Simulation summary

| compound | space group | system | measured | functional | remark | result |
|---|---|---|---|---|---|---|
| Ta$_{12}$Cr | R-3m | (10-11)-oriented surface, thickness t = 13.8 Å | - | HSE12 | doubtful: it includes the strain energy of another functional's geometry | E$_{surf}$ 2.69 J m⁻² |
| Hf$_{5}$In$_{3}$ | P6$_{3}$/mcm | neutral In vacancy (V$_{\mathrm{In}}$), In-rich environment, 32 atoms per supercell | - | PET-OMat-S (machine-learned potential) | - | ΔE$_{f}$ 2.27 eV |
| beta-zinc diphosphide | - | Bi dopant on a P site (Bi$_{\mathrm{P}}$) (site 1 of 4), substitution level 1/32 | - | vdW-DF-cx | - | energy of substitution 1.90 eV |
| Al$_{3}$P$_{2}$Sb | I-4m2 | Ge dopant on an Al site (Ge$_{\mathrm{Al}}$) (next to 2 P and 2 Sb), substitution level 1/15 | - | HSE06 | doubtful: it includes the strain energy of another functional's geometry | energy of substitution 1.87 eV |
| BeNaAgSnSe$_{4}$ | I-4 | - | - | PBEsol | - | V/N 24.7 Å³/atom |
| CuBC4N4 | P-43m | Sc substituting for Cu, 1 in 4 | - | r2SCAN | - | theoretical maximum bandgap in the neighbourhood of the Fermi energy 2.253 eV; theoretical energy gap between occupied and unoccupied states 0.481 eV |
| Mg$_{2}$Y$_{2}$Cu | C2/c | - | - | PBEsol | - | electronic density of states near the Fermi level (within about 0.4 eV) 0.866 states/eV per atom |
| bismuth(III) oxide | Pbcn | (0 1 0)-oriented surface, thickness t = 10.4 Å | - | HISS | - | E$_{vac}$ − E$_{CBM}$ 1.96 eV |
| V$_{2}$Se$_{5}$ | Pmmn | - | - | rev-vdW-DF2 | - | formation energy -0.32 eV atom⁻¹ |
| Sr5Pt2Sn | I4/mcm | - | - | PBEsol | - | electronic density of states near the Fermi level (within about 0.4 eV) 0.558 states/eV per atom; VRH shear modulus G 17.55 GPa; VRH-averaged elastic modulus E 45.19 GPa; single-crystal elastic constant C11 56.54 GPa; single-crystal elastic constant C12 31.83 GPa; single-crystal elastic constant C13 24.63 GPa |
| Mg$_{2}$Pb$_{5}$S$_{7}$ | C2/m | P dopant on a S site (P$_{\mathrm{S}}$) (site 1 of 4), substitution level 1/21 | - | r2SCAN | - | a-axis lattice constant 6.989 angstrom; cell parameter along the b axis 4.035 angstrom; lattice parameter c 23.89 angstrom; ⟨d$_{NN}$⟩ (dopant site, 6-fold coordination) 2.800 angstrom; change in cell volume per atom -0.246 % |
| Li4H16As3PC4O12 | P1 | - | - | HSE06+D3 | - | V/N 10.2 Å³/atom |
| CoCu$_{2}$ | P-6m2 | (11-20)-oriented surface, thickness t = 6.2 Å | - | PBEsol | - | E$_{surf}$ 2.21 J m⁻² |
| YNi$_{2}$Ge | P6$_{3}$/mmc | (10-10)-oriented surface, thickness t = 7.0 Å | - | HSE06 | doubtful: it includes the strain energy of another functional's geometry | E$_{surf}$ 1.92 J m⁻² |
| RbCl2F | P4/mmm | - | - | vdW-DF3-opt1 | doubtful: it includes the strain energy of another functional's geometry | formation energy -1.55 eV atom⁻¹ |
| TaW$_{2}$Mo | Fm-3m | - | - | PET-OMAD-S (machine-learned potential) | - | bulk modulus K 260 GPa |
| SrMg$_{4}$ | I4/m | (1 1 0)-oriented surface, thickness t = 5.1 Å | - | HISS | - | WF 3.60 eV |
| Ni3Al | Pmmn | (100) surface, 6.1 Å film | - | PBEsol | - | E$_{surf}$ 2.18 J m⁻² |
| YHOSe | P2$_{1}$/m | (1 0 0)-oriented surface, thickness t = 10.3 Å | - | r2SCAN | - | ionization potential (IP) 5.50 eV |
| CuInGa$_{4}$O$_{8}$ | F-43m | neutral antisite Cu on the Ga sublattice (Cu$_{\mathrm{Ga}}$), simulation box of 28 atoms | - | r2SCAN | - | average displacement of first-nearest-neighbor atoms away from the defect site 0.092 angstrom; maximum host-atom displacement Δr$_{max}$ 0.203 angstrom |
| CaFe$_{2}$C$_{2}$ | Fddd | - | - | PBEsol | - | V/N 10.9 Å³/atom |
| MgLa$_{2}$Rh$_{4}$Si$_{3}$ | P-4m2 | neutral La self-interstitial (La$_{\mathrm{i}}$), simulation box of 30 atoms | - | r2SCAN+rVV10 | - | electronic density of states near the Fermi level (within about 0.4 eV) 0.498 states/eV per atom |
| Cd3STe2 | P1 | P substituting for Te (site 1 of 4), 1 in 8 | - | PET-OMAD-S (machine-learned potential) | - | energy of substitution 1.20 eV |
| NpNi$_{2}$Ge$_{2}$ | I4/mmm | (1 0 0)-oriented surface, thickness t = 8.0 Å | - | SOGGA | not the ground state | WF 4.03 eV |
| MgY$_{8}$S$_{4}$ | C2/m | neutral interstitial C (C$_{\mathrm{i}}$), relative to the pure elements, supercell of 26 atoms | - | HSE06 | doubtful: it includes the strain energy of another functional's geometry | ΔE$_{f}$ -0.91 eV |
| ordered Sn$_{0.375}$Si$_{0.625}$ | P3m1 | - | - | PBEsol | - | formation energy 0.17 eV atom⁻¹ |
| CsBC$_{4}$N$_{4}$ | C2/c | neutral B vacancy (V$_{\mathrm{B}}$), relative to the pure elements, supercell of 40 atoms | - | MACE-MPA-0+D3(BJ) (machine-learned potential) | - | ΔE$_{f}$ 2.03 eV |
| V$_{2}$WTa$_{2}$C$_{5}$ | R3m | neutral antisite W on the Ta sublattice (W$_{\mathrm{Ta}}$) (site 1 of 2), simulation box of 40 atoms | - | HISS | doubtful: the cells may differ in a second way, such as a distortion that only some of them made, so their differences needn't come from the stated change | electronic density of states near the Fermi level (within about 0.4 eV) 0.325 states/eV per atom |
| Ru$_{2}$B$_{3}$ | P6$_{3}$/mmc | Al dopant on a B site (Al$_{\mathrm{B}}$) (6-fold site), substitution level 1/24 | - | r2SCAN | - | electronic density of states near the Fermi level (within about 0.4 eV) 0.219 states/eV per atom |
| MnZnFe$_{4}$O$_{8}$ | F-43m | neutral Fe vacancy (V$_{\mathrm{Fe}}$), relative to the pure elements, supercell of 28 atoms | - | r2SCAN | doubtful | ΔE$_{f}$ 3.98 eV |
| A15 V$_{3}$Pd | - | Fe dopant on a Pd site (Fe$_{\mathrm{Pd}}$), 25% Fe-doped | - | HSE06 | - | electronic density of states near the Fermi level (within about 0.4 eV) 0.675 states/eV per atom |
| gallium(II) sulfide | R-3m | Cd dopant on a Ga site (Cd$_{\mathrm{Ga}}$), substitution level 1/14 | GaS (3-layer polytype, R-3m): band gap = 2.55 eV (film, room-temperature photoluminescence) | HSE06+D3(BJ) | - | theoretical maximum bandgap in the neighbourhood of the Fermi energy 2.092 eV; theoretical energy gap between occupied and unoccupied states 0.000 eV |